Simulation summary

YLuV2O8 (#82) by r2SCAN -> elastic constant C13 105.9 GPa, elastic constant C33 230.4 GPa, elastic constant C44 61.69 GPa, Poisson's ratio (Hill average) 0.319, longitudinal speed of sound in a polycrystal 6.483 km/s, transverse speed of sound in a polycrystal 3.340 km/s
NaIF2 (#194) by PBEsol -> volume 20.8 Å³/atom
FeB (#63) by PBEsol+SOC -> density of states within about 0.2 eV of the Fermi level 0.745 states/eV per atom, largest spin moment on one atom 1.533 μB, largest orbital moment on one atom, in size 0.027 μB; vs observed: FeB (Pnma): ordered moment = 1.1 μB (for Fe, 4 K, magnetisation)
LuNiZn4 (#187) by PBEsol -> formation energy -0.33 eV/atom
Cd3Zn5S8 (P3m1), on the lattice of Mg3Zn5S8 by r2SCANh -> calculated smallest direct gap 2.600 eV
ZnInGe (#129) by PBEsol (remark: doubtful: the k-mesh, or the interpolation on it, may be too coarse) -> lattice constant a 4.072 Å, lattice constant c 7.200 Å
CaTi2O4-type MgAl2O4, +1% uniaxial strain along [001] by TM -> volume 8.6 Å³/atom; vs observed: unstrained MgAl2O4 (Fd-3m): volume = 9.87 Å³/atom (diffraction)
L12 CrNi3 by MS-PBEl -> volume 10.9 Å³/atom